Simulation summary

| Crystal | Symmetry | Case | measured | Functional | Remark | Result |
|---|---|---|---|---|---|---|
| C₇H₄Br₂O | P2₁/m | +3% biaxial strain in the (010) plane, other dimensions held | - | HSE06+D3 | - | calculated smallest direct gap 3.167 eV; energy relative to the unstrained cell 1.426 meV/atom; mean in-plane stress, positive in tension 0.622 GPa |
| InSe | C2/m | -0.5% biaxial strain in the (100) plane | unstrained InSe (layered): smallest direct gap = 1.42 eV (optical) | HSE06+D3 | doubtful: the k-points may have missed a band edge, or a crossing of bands | calculated smallest direct gap 2.231 eV |
| Hg3HfSe2Br6 | P21/c | +1.12% shear strain between [100] and [010] | - | r2SCAN50 | - | calculated smallest direct gap 5.709 eV |
| CHN | I4mm | at 2 GPa | - | DD-PBE0 | - | calculated smallest direct gap 10.48 eV; median energy of the optical transitions 13.84 eV |
| grumiplucite (HgBi₂S₄) | - | - | band gap = 1.41 eV (powder, diffuse reflectance) | mBEEF | - | calculated smallest direct gap 1.548 eV |
| Ga₄InAs₂Sb₃ | Imm2 | - | - | HSE | - | calculated smallest direct gap 0.478 eV |
| C2H8FN4O4P | Cc | -0.8% uniaxial strain along [001] | - | DD-r2SCANH | - | calculated smallest direct gap 9.313 eV |
| Pb₃SrTa₂O₉ | P-3m1 | - | - | M06-2X | - | calculated smallest direct gap 6.930 eV |
| GaBr₂ | C2/m | at 6 GPa | - | evGW0@PBEsol | - | calculated smallest direct gap 4.282 eV; median energy of the optical transitions 8.658 eV |
| β-TeO₂ | - | -0.8% uniaxial strain along [001] | unstrained TeO2 (Pbca): optical gap = 3.7 eV (optical absorption) | DD-r2SCANH | - | calculated smallest direct gap 4.077 eV |
| C₆H₈Cl₂N₂Pd | P2/c | +2% biaxial strain in the (010) plane | - | HSE | - | calculated smallest direct gap 3.048 eV |
| In3GaTe4 | - | sheet, +1.5% uniaxial strain along a shortest lattice vector | - | HSE06@PBE | - | calculated smallest direct gap 1.861 eV |
| ScO₂ | C2/m | -1.2% biaxial strain in the (001) plane | - | BLYP | - | calculated smallest direct gap 3.552 eV |
| GaAlN₂ | Cm | - | - | r²SCAN | - | calculated smallest direct gap 3.466 eV |
| GaSH | Amm2 | - | - | r2SCAN+D3(BJ) | - | calculated smallest direct gap 3.332 eV |
| RbKPb₂P₂ | P3m1 | on the lattice of RbKPb2As2 | - | rev-vdW-DF2 | - | calculated smallest direct gap 0.756 eV |
| C8H12P4 | P-1 | - | - | B1WC | - | calculated smallest direct gap 3.111 eV |
| C6H10F6N2Si | P2/c | at 4 GPa | - | HSE06+D3 | - | calculated smallest direct gap 5.232 eV; hole mass (harmonic mean over directions) 3.732 m_e |
| Be₄ZnTe₅ | I-4m2 | - | - | mBEEF | - | calculated smallest direct gap 2.409 eV |
| Sn2Ge3Te5 | R-3m | - | - | HSE | - | calculated smallest direct gap 0.230 eV |
| Na₂ZnCdAs₂ | P-4m2 | - | - | r²SCAN | - | calculated smallest direct gap 0.540 eV |
| KCaSbCl₆ | P312 | - | - | B3PW91 | - | calculated smallest direct gap 4.857 eV |
| Ga3Al2As4Sb | Cm | on the lattice of Ga3Al2P4Sb | - | GGA-PBEsol | - | calculated smallest direct gap 1.127 eV |
| BaGe₂Te₃ | P-3m1 | on the lattice of BaSn2Te3 | - | HSE | - | calculated smallest direct gap 1.475 eV |
| Rb₂K₂AgAuP₂ | Pm | - | - | MS2 | - | calculated smallest direct gap 1.223 eV |
| C₇H₇ClO₄ | P-1 | +4.5% biaxial strain in the (010) plane, other dimensions held | - | HSE06+D3 | - | calculated smallest direct gap 3.985 eV |
| TeAsI | P21/m | -1.2% biaxial strain in the (100) plane | - | rev-vdW-DF2 | - | calculated smallest direct gap 0.888 eV |
| WTeO₆ | Cmmm | +0.8% biaxial strain in the (100) plane | - | PBE0@PBE | - | calculated smallest direct gap 3.417 eV |
| ScInAl2N4 | P3m1 | - | - | GGA-PBEsol | - | calculated smallest direct gap 1.670 eV |
| LiNa₂VSe₄ | I-42m | - | - | N12-SX | - | calculated smallest direct gap 1.786 eV |
| Mg₂LuSbO₆ | C2/m | - | - | HSE | - | calculated smallest direct gap 4.305 eV; median energy of the optical transitions 11.24 eV |
| ScIn₅B₂N₈ | P3m1 | - | - | TM | - | calculated smallest direct gap 0.204 eV |